Computed values

When NaReO4 (sodium rhenate(VII)) (space group P-43m) is calculated with DFT (PBE), the rigidity modulus is 7.7 GPa and the Young's modulus is 21 GPa.
When Os4YP12 (space group Im-3) is calculated with r²SCAN+rVV10, the crystal density is 7.74 g/cm^3, the formation energy with respect to competing phases is 44 meV/atom, the energy of cohesion is 5.45 eV atom⁻¹ and the DOS at the Fermi level is 0.26 per eV per atom.
When Sn2CrBa3O9 (space group C2/m) is calculated with a test of r²SCAN+U's magnetic order (no splitting calculated), the average altermagnetic spin splitting (HSE06) is 0.000 eV.
Measurements on SrCO3 (Pnma) find a formation enthalpy of -290 kcal/mol, or -2.52 eV/atom (298 K). We ran r²SCAN+rVV10 on post-aragonite strontium carbonate and found that its formation energy is -2.43 eV atom⁻¹.
We ran DFT (PBEsol) on BaRa2PoO6 (space group Fm-3m) and found that its V/N is 18.4 Å^3/atom.
We ran DFT (r2SCAN) on Li7N2Cl (space group Cmcm) and found that its V/N is 11.2 Å^3/atom.
When Bi3Y5F (space group P63/mcm) is calculated with DFT (r2SCAN), the V/N is 25.5 Å^3/atom.
We ran r²SCAN+rVV10 on K2C7N10 (space group P1) and found that its V/N is 12.2 Å^3/atom.
When IrGd (space group Fm-3m) is calculated with DFT (r2SCAN), the crystal density is 12.62 g/cm^3, the energy of cohesion is 6.00 eV atom⁻¹ and the DOS at the Fermi level is 0.11 per eV per atom.
When NbAcRa2O6 (space group C2/m) is calculated with r²SCANh, the V/N is 17.2 Å^3/atom.
We ran HSE06+D3 on (ICl3O)(Cl2) (space group Cm) and found that its V/N is 28.9 Å^3/atom.
As measured, MgTe2 (Pa-3) has a volume of 28.89 Å³/atom (diffraction). We ran DFT (PBE) on pyrite-type MgTe2 (space group Pa-3) and found that its V/N is 29.9 Å^3/atom.
When LiCa2Ir3 (space group R-3m) is calculated with DFT (r2SCAN), the net magnetization is 0.21 μB/atom.
When La2SnI2 (space group R-3m) is calculated with r²SCAN+rVV10, the calculated difference between the minimum direct gap and the fundamental band gap of the freestanding monolayer is 0.14 eV, the IP of the freestanding monolayer is 4.63 eV, the work function difference ΔΦ between the two faces of a free-standing layer is 0.00 eV, the calculated bulk-to-monolayer band-gap widening is 0.03 eV and the total magnetic moment per area of an isolated single layer is 0 μB per nm².
When Rb2CrW2O8 (space group C2/m) is calculated with DFT (r2SCAN), the formation energy is -2.27 eV atom⁻¹.
In experiments on AlPd (Pm-3m), the density is 7.812 g/cm³ (cubic, phase stable above 1128 K, X-ray). We ran DFT (r2SCAN) on B2 AlPd (space group Pm-3m) and found that its crystal density is 7.80 g/cm^3, its formation energy with respect to competing phases is 35 meV/atom, its energy of cohesion is 4.74 eV atom⁻¹ and its DOS at the Fermi level is 0.30 per eV per atom.
When Al2Ni3FeSi2 (space group P1) is calculated with DFT (r2SCAN), the net magnetization is 0.00 μB/atom.
When Pb3GeO5 (space group P1) is calculated with r²SCAN+rVV10, the crystal density is 8.58 g/cm^3, the formation energy with respect to competing phases is -7 meV/atom and the energy of cohesion is 4.58 eV atom⁻¹.
We ran DFT (r2SCAN) on RhNiSr2O6 (space group Fm-3m) and found that its highest magnetic moment on any atom is 1.74 μ_B and its saturation magnetic polarisation J_s is 0.49 T.
When H3OAlF4 (space group C2/m) is calculated with r²SCAN+rVV10, the net magnetization is 0.00 μB/atom.
We ran DFT (r2SCAN) on Mo3BaSe3 (space group P63/m) and found that its bulk elastic modulus is 60 GPa.
When CuNI (space group P-3m1) is calculated with r²SCAN+D3, the V/N is 25.7 Å^3/atom.
We ran DFT (PBE) on Ga2GeTe (space group I-42d) and found that its crystal density is 5.09 g/cm^3, its formation energy with respect to competing phases is -10 meV/atom, its energy of cohesion is 3.04 eV atom⁻¹ and its DOS at the Fermi level is 0.00 per eV per atom.
We ran r²SCAN+rVV10 on Mn(OH)3 (manganese trihydroxide) (space group P1) and found that its calculated energy band gap is 0.00 eV.